crystal  symmetry  system  theory  calculated band gap E$_g$ [eV]  observed
FeMn  P$\bar{3}$m1, trigonal  -  DFT (LDA)  0.00  -
SnIr$_3$Y$_3$  Cmcm, orthorhombic  on the lattice of Y3Co3Sn  hybrid DFT (HSE06)  0.00  -
HfMo3W2N6  P3m1  -  hybrid DFT (HSE06)  0.00  -
CaH2F4  Fddd  -  DD-RSH-CAM  14.41  -
Sn2VSe5S  Cm  -  rev-vdW-DF2  0.00  -
CaBaSb  P4/nmm, tetragonal  -  hybrid DFT (HSE06)  0.00  -
CrHf$_3$Ta$_2$N$_6$  C2/m, monoclinic  on the lattice of Ta2W3CrN6  DFT (PBEsol)  0.00  -
molybdic anhydride  Cmcm, orthorhombic  +1% uniaxial strain along [010], other dimensions held  hybrid DFT (HSE06)  1.10  unstrained MoO3 (Pnma): band gap = 2.9 eV (crystalline)
Ag$_2$GeS$_3$  Cmc2$_1$, orthorhombic  -1.2% uniaxial strain along [010]  optB86b-vdW  0.60  unstrained Ag2GeS3 (Cmc21): band gap = 1.98 eV (optical absorption edge)
TaW5Ti  Fmm2  -  hybrid DFT (HSE06)  0.00  -
Al$_9$PdAg$_5$  R3, rhombohedral  +2.4% biaxial strain in the (10-10) plane  hybrid DFT (HSE06)  0.00  -
hexagonal perovskite barium nickel trioxide  -  +2% biaxial strain in the (0001) plane  hybrid DFT (HSE06)  3.22  -
TiSrH$_4$  R$\bar{3}$m, rhombohedral  -  DFT (r2SCAN)  0.00  -
Rh$_4$TiHf$_3$As$_4$  Pm, monoclinic  on the lattice of Hf3TiRh4Si4  r²SCAN+SOC  0.00  -
CuAuSrGe$_2$  I$\bar{4}$m2, tetragonal  -  DFT (LDA)  0.00  -
RuHf$_3$Pb$_4$O$_{12}$  P4/mmm, tetragonal  -  DFT (r2SCAN)  0.00  -
Ti2CdCl4  C2/m  -  hybrid DFT (HSE06)  0.00  -
MgCoNi2B  P4/mmm  -  DFT (LDA)  0.00  -
Ag8Ga  I4/mmm  -  DFT (PBEsol)  0.00  -
TiIn$_2$KCl$_6$  R3, rhombohedral  -3% uniaxial strain along [1-100]  WC  0.00  -
La$_2$CI$_2$  P$\bar{3}$m1, trigonal  on the lattice of Y2CI2  HSE12s  0.53  -
TiBi  P213  -  vdW-DF-cx  0.00  -
2H-tungsten(IV) selenide  -  +1.12% shear strain between [1-100] and [11-20]  hybrid DFT (HSE06)  1.49  unstrained WSe2 (2H, P63/mmc): band gap = 1.2 eV
PtEu  P6$_3$/mmc, hexagonal  -  HISS  0.00  -